When Ta<sub>3</sub>W<sub>2</sub> (I4/mmm) is calculated with DFT (PBEsol), the atomic volume is 17 Å3/atom. When ScGeSbTe<sub>4</sub> (R3m) is calculated with DFT (LDA), the heat of formation is -0.5 eV atom⁻¹. We ran DFT (PBEsol) on Ti<sub>3</sub>MoCuNi (I4/mmm) and found that its atomic volume is 14 Å3/atom. We ran r2SCAN+SOC on Al7P4As3 (R3) and found that its atomic volume is 22 Å3/atom. When TaNbVN<sub>3</sub> (P-6) is calculated with DFT (PBEsol) (remark: without LO-TO splitting), the top zone-centre optical mode is 708 cm⁻¹. We ran evGW@r2SCAN on Na<sub>4</sub>PdPtSe<sub>4</sub> (Cm) and found that its calculated electronic band gap is 2.1 eV. We ran DFT (PBEsol) on In<sub>2</sub>AlGaTe<sub>4</sub> (P1) and found that its atomic volume is 30 Å3/atom. When LaCO<sub>3</sub>F (P-62m) (applied [0001]–[11-20] shear of +2.4%) is calculated with DFT (PBEsol) (remark: without LO-TO splitting), the top zone-centre optical mode is 1450 cm⁻¹. We ran PET-OMat-S (machine-learned potential) on HfZr2Au3Ag3Zn3 (Imm2) and found that its heat of formation is -0.3 eV atom⁻¹. We ran rVV10 on Zr<sub>2</sub>TiS<sub>2</sub>Se<sub>4</sub> (P3m1) and found that its bulk elastic modulus is 36 GPa. We ran DFT (r2SCAN) on Ta<sub>4</sub>GeSiN<sub>2</sub> (P-6m2) and found that its calculated density is 12.90 g/cc, its average nearest-neighbor distance is 2.301 Å, its unit-cell parameter a is 3.247 Å, its c lattice constant is 12.02 Å and its average nearest-neighbor distance at the 3-coordinate Ta site is 2.188 Å. We ran sX-LDA on CdZn7S5Se3 (P3m1) and found that its calculated E<sub>g</sub>^dir is 2.134 eV. We ran DFT (r2SCAN) on ZrHfZn<sub>4</sub> (F-43m) and found that its lowest zone-centre optic mode frequency (negative when imaginary) is 105.7 cm⁻¹. When TiPt<sub>2</sub>Ge<sub>3</sub> (Pm) is calculated with DFT (LDA), the electronic density of states near the Fermi level (within about 0.2 eV) is 0.525 states/eV per atom. When YIr<sub>2</sub>Sn (I4/mmm) is calculated with DFT (LDA), the electronic density of states near the Fermi level (within about 0.2 eV) is 0.234 states/eV per atom and the mean Fermi velocity ⟨v<sub>F</sub>⟩ is 8.563 10⁵ m/s. We ran DFT (PBEsol) on ZrV<sub>5</sub>W<sub>2</sub> (I4/mmm) and found that its bulk elastic modulus is 203 GPa. We ran evGW0@PBEsol on beta-tellurium(VI) oxide (biaxially strained by -4.5% in the (11-20) plane) and found that its calculated E<sub>g</sub>^dir is 4.022 eV. When elpasolite cesium sodium iron chloride (applied [001]–[110] shear of +1.5%) is calculated with DFT (PBEsol), the maximum local spin moment is 3.900 Bohr magnetons, the E<sub>strain</sub> is 0.217 meV/atom and the shear stress τ is 0.171 GPa. Experiment gives unstrained Cs2NaFeCl6 (Fm-3m) an ordered moment of 3.4 μB (for Fe, 1.5 K, neutron powder diffraction). When Cu<sub>2</sub>CoCrO<sub>4</sub> (C2/m) (biaxially strained by +2.4% in the (001) plane) is calculated with DFT (PBEsol), the atomic volume is 10 Å3/atom. We ran r2SCAN+D3(BJ) on CsZnAs (P6<sub>3</sub>/mmc) and found that its effective mass of electrons is 0.36 m_0. When In5As3S2O (Pmm2) is calculated with SevenNet-l3i5 (machine-learned potential) (remark: doubtful: the cell and its end members may not have kept one structure), the excess enthalpy over a mechanical mixture of Pmm2 In<sub>5</sub>As<sub>3</sub>S<sub>3</sub> and Pmm2 In<sub>5</sub>As<sub>3</sub>O<sub>3</sub> is 2.542 meV/atom. We ran PET-MAD-S 1.6 (machine-learned potential) on K3NaN4Br2 (Cm) and found that its atomic volume is 24 Å3/atom. We ran PET-OMAD-S (machine-learned potential) on Be2Zn2SeS3 (C2) and found that its bulk elastic modulus is 80 GPa. We ran DFT (r2SCAN) on BaMg<sub>5</sub>P<sub>4</sub> (P-3m1) (+2.25% strain applied along the [1-100] axis) and found that its atomic volume is 22 Å3/atom. When In<sub>3</sub>NO<sub>3</sub> (R-3m) is calculated with HISS, the calculated electronic band gap is 2.1 eV. When K<sub>2</sub>SnNbO<sub>6</sub> (Fm-3m) is calculated with DFT (PBEsol), the ν<sub>H</sub> is 0.262, the longitudinal sound speed in the polycrystalline material is 7.526 km/s, the transverse wave speed c<sub>T</sub> in a polycrystalline solid is 4.276 km/s and the Θ<sub>D</sub> (elastic) is 599.3 K. When HfNbC<sub>2</sub> (R-3m) (biaxially strained by +2% in the (11-20) plane) is calculated with MGGAC (remark: doubtful: the average over energy may be far from the value at the Fermi level itself, and can even change the other way), the electronic density of states near the Fermi level (within about 0.2 eV) is 0.312 states/eV per atom. When Nb<sub>3</sub>Sb (Pm-3n) (at p = 8 GPa) is calculated with PET-OMAD-S (machine-learned potential), the longitudinal sound speed in the polycrystalline material is 5.845 km/s, the transverse wave speed c<sub>T</sub> in a polycrystalline solid is 3.161 km/s and the Θ<sub>D</sub> (elastic) is 406.9 K. Experiment gives Nb3Sb (Pm-3n) at ambient pressure a Debye temperature of 345 K (by calorimetry). We ran hybrid DFT (HSE06) on Sr2IrH5 (I4mm) (+1.2% uniaxial strain along [001]) and found that its calculated electronic band gap is 1.2 eV. We ran vdW-DF2 on β-gallium sesquioxide (-1.6% strain applied along the [100] axis) and found that its atomic volume is 12 Å3/atom. As measured, unstrained Ga2O3 (C2/m) has a volume of 10.44 Å³/atom (273 K, diffraction). We ran MGGAC on InPO<sub>4</sub> (indium orthophosphate) (I-4) and found that its effective mass of electrons is 0.62 m_0. When LaAuGa<sub>2</sub> (R-3m) is calculated with DFT (LDA) (remark: doubtful: it includes the strain energy of another functional's geometry), the heat of formation is -0.7 eV atom⁻¹.